We ran LDA on triiron aluminide [#225] (under uniaxial strain of -3.6% in the [111] direction) (remark: doubtful) and found that its mean atomic volume is 10 Å³ per atom.

We ran PBEsol on CsMg4SbAs2 [P4/mmm] (-1% biaxial strain in the (100) plane) and found that its mean atomic volume is 28 Å³ per atom.

When Al4AsPSb2 [#8] (under uniaxial strain of +1.5% in the [001] direction) is calculated with r2SCAN, the mean atomic volume is 25 Å³ per atom.

We ran rev-vdW-DF2 on SnPbSeTe [P4/nmm] (-1.5% biaxial strain in the (001) plane) and found that its mean atomic volume is 30 Å³ per atom.

We ran LDA on the Mg-Pd compound Mg2Pd [#225] and found that its mean atomic volume is 20 Å³ per atom.

When the cobalt platinum selenide CoPtSe4 [#1] is calculated with rVV10, the mean atomic volume is 20 Å³ per atom.

When N2PbSiTi4 [#10] is calculated with HSE06, the mean atomic volume is 14 Å³ per atom.

When the magnesium silver tin telluride MgAg2SnTe4 [#5] is calculated with PBEsol, the mean atomic volume is 33 Å³ per atom.

When rhombohedral lanthanum orthoferrite is calculated with SevenNet-0 (machine-learned potential), the mean atomic volume is 13 Å³ per atom. Measurements on LaFeO3 (Pnma) find a volume of 12.11 Å³/atom (diffraction).

We ran PBEsol on the indium aluminum phosphide InAl3P4 [#38] (-2% (100) biaxial strain) and found that its mean atomic volume is 21 Å³ per atom.

When the strontium molybdenum selenide Sr3MoSe6 [#12] is calculated with r2SCAN, the mean atomic volume is 30 Å³ per atom.

We ran HSE06 on Cl2I2K2Mg [#139] and found that its mean atomic volume is 33 Å³ per atom.

We ran PET-OMAD-S+D3(BJ) (machine-learned potential) on ZnTe [Pnma] (at 1 GPa) and found that its mean atomic volume is 25 Å³ per atom. Experiment gives ZnTe (F-43m) at ambient pressure a volume of 28.22 Å³/atom (diffraction).

When the V-Co compound V3Co [#223] (-2% (110) biaxial strain) is calculated with PBEsol, the mean atomic volume is 12 Å³ per atom.

We ran PBEsol on the yttrium scandium gallium nitride YSc4GaN6 [#10] (under uniaxial strain of +1.5% in the [100] direction) and found that its mean atomic volume is 12 Å³ per atom.

We ran PBEsol on the Co-Ag-Au compound CoAgAu5 [#160] (ferromagnetic configuration) and found that its mean atomic volume is 16 Å³ per atom.

When the indium gallium aluminum antimonide In2GaAlSb4 [#38] (-0.5% (001) biaxial strain) is calculated with MACE-MPA-0 (machine-learned potential), the mean atomic volume is 33 Å³ per atom.

When USi3 [Pm-3m] (+1% biaxial strain in the (001) plane) is calculated with r2SCAN, the mean atomic volume is 16 Å³ per atom. Measurements on unstrained USi3 (Pm-3m) find a volume of 16.36 Å³/atom (diffraction).

We ran HSE06+D3 on Cl3F3GeSi [#12] and found that its mean atomic volume is 25 Å³ per atom.

When Hg3Mg3Se2Te4 [#156] is calculated with r2SCAN, the mean atomic volume is 32 Å³ per atom.

When the Mn-Fe-Al compound MnFe4Al3 [#123] (under uniaxial strain of -2% in the [001] direction) is calculated with PET-OMat-S (machine-learned potential), the mean atomic volume is 12 Å³ per atom.

We ran LDA on the Co-Ag-In-Bi compound CoAgInBi [#31] (under uniaxial strain of -1.5% in the [100] direction) and found that its mean atomic volume is 19 Å³ per atom.

When Mn2IrCo2PdGa2 [Fmm2] is calculated with PBEsol, the mean atomic volume is 13 Å³ per atom.

When InAlPAs [P3m1] (-1.5% uniaxial strain along [1-100]) is calculated with r2SCAN, the mean atomic volume is 24 Å³ per atom.

When FeIn4Mn4Ni4Ru3 [#215] is calculated with PBEsol, the mean atomic volume is 14 Å³ per atom.

We ran PBEsol on the Ti-Co-Al compound Ti4CoAl3 [#8] (-1% (001) biaxial strain) and found that its mean atomic volume is 15 Å³ per atom.

We ran MACE-MPA-0 (machine-learned potential) on the Mg-Rh-Pt compound MgRh6Pt [#12] (external pressure of 2.5 GPa) and found that its mean atomic volume is 14 Å³ per atom.

We ran HSE06 on the calcium lanthanum nickel arsenide CaLaNi4As4 [#123] and found that its mean atomic volume is 17 Å³ per atom.

We ran r2SCAN on Sc4TiAsTe2 [P2/m] (remark: not the ground state) and found that its mean atomic volume is 24 Å³ per atom.

We ran HSE06+D3 on zinc indium selenide [#160] and found that its mean atomic volume is 26 Å³ per atom. Experimentally, ZnIn2Se4 (I-4) has a volume of 26.60 Å³/atom (diffraction).

When the cadmium palladium boride Cd2Pd6B [#225] is calculated with PET-MAD-S 1.6 (machine-learned potential), the mean atomic volume is 15 Å³ per atom.

When Fe5PtPdNi [Amm2] is calculated with MACE-MPA-0 (machine-learned potential), the mean atomic volume is 13 Å³ per atom.